{"formula": "LiCuO₂", "sg": "R-3m", "xc": "PBEsol", "average volume per atom [Å³ per atom]": 8.6}
{"formula": "EuMn₂Sb₂", "sg": "P-3m1", "xc": "r2SCAN", "average volume per atom [Å³ per atom]": 27.2, "experiment": "volume = 27.71 Å³/atom (diffraction)"}
{"formula": "Tl2AgCuTe2", "sg": "Pmc21", "xc": "r²SCAN+rVV10", "E_f [eV atom⁻¹]": -0.20}
{"formula": "LiScSe₂", "sg": "R-3m", "xc": "PBE", "E_f [eV atom⁻¹]": -1.60}
{"formula": "Mg5V3O8", "sg": "C2", "xc": "r²SCAN+U", "highest magnetic moment on any atom [μB]": 2.20, "saturation magnetisation μ_0M_s [T]": 0.00, "energy change from FM to the most stable non-FM ordering [meV per magnetic atom]": -184.2}
{"formula": "Mn2CrCl6", "sg": "Pnnm", "xc": "r2SCAN", "highest magnetic moment on any atom [μB]": 4.38, "saturation magnetisation μ_0M_s [T]": 0.00, "energy change from FM to the most stable non-FM ordering [meV per magnetic atom]": -41}
{"formula": "Li₂CuO₂ (lithium cuprate)", "sg": "Immm", "xc": "PBE", "calculated minimum direct band gap [eV]": 0.82}
{"formula": "Nb(BF₄)F₄", "sg": "Pmmn", "xc": "r2SCAN", "average volume per atom [Å³ per atom]": 13.6}
{"formula": "AgAuBr₄", "sg": "C2/c", "xc": "HSE06", "calculated minimum direct band gap [eV]": 1.48}
{"formula": "Sb₂SiO₅", "sg": "Cmc2₁", "xc": "r²SCAN+D4", "calculated density [g/cm^3]": 5.42, "E_compound − E_competing phases [meV/atom]": 48}
{"formula": "TlCaBr₃ (thallium calcium bromide)", "sg": "Cmcm", "xc": "r²SCAN+rVV10", "average volume per atom [Å³ per atom]": 31.7}
{"formula": "CaAgAs", "sg": "P-62m", "xc": "r2SCAN", "average volume per atom [Å³ per atom]": 21.4, "experiment": "volume = 21.32 Å³/atom (diffraction)"}
{"formula": "YB3O6", "sg": "Ibam", "xc": "HSE06", "calculated E_gap [eV]": 6.93}
{"formula": "CoRu₂O₆", "sg": "P-31m", "xc": "r²SCAN+U", "E_f [eV atom⁻¹]": -1.18}
{"formula": "MnRuO3", "sg": "R-3", "case": "double counting: following, kelvin: 600", "xc": "PBEsol+DMFT at 600 K", "magnetic-ion contribution to the states at the poorer edge of that gap [%]": 73}
{"formula": "MoTe₂ (molybdenum ditelluride)", "sg": "P3m1", "xc": "r²SCAN+D4", "E_f [eV atom⁻¹]": -0.23, "experiment": "MoTe2 (P21/m): formation enthalpy = -84 kJ/mol, or -0.2902 eV/atom (powder, 298.15 K, quoted from O'Hare and Hope)"}
{"formula": "Rb₂Mn₃Se₄", "sg": "Ibam", "xc": "r2SCAN", "calculated minimum direct band gap [eV]": 2.35}
{"formula": "Ta5As3Te4", "sg": "R3m", "xc": "r²SCAN+rVV10", "E_compound − E_competing phases [meV/atom]": 35}
{"formula": "MgNi₂Si", "sg": "Pmmn", "xc": "PBE", "net magnetic moment μ [μB/atom]": 0.00}
{"formula": "Tl₃ReO₂(CN)₄", "sg": "P-1", "xc": "r2SCAN", "calculated E_gap [eV]": 2.36}
{"formula": "SiC (silicon carbide)", "sg": "R-3m", "xc": "PBE", "average volume per atom [Å³ per atom]": 10.6, "experiment": "SiC (27-layer polytype, R3m): volume = 10.34 Å³/atom (diffraction)"}
{"formula": "ordered In₀.₅Al₀.₅F₂", "sg": "C2", "xc": "PBE", "net magnetic moment μ [μB/atom]": 0.00}
{"formula": "Ca₂YNi", "sg": "Cmcm", "xc": "r2SCAN", "E_f [eV atom⁻¹]": -0.17}
{"formula": "NaZnP", "sg": "P4/nmm", "xc": "HSE06", "calculated E_gap [eV]": 1.79}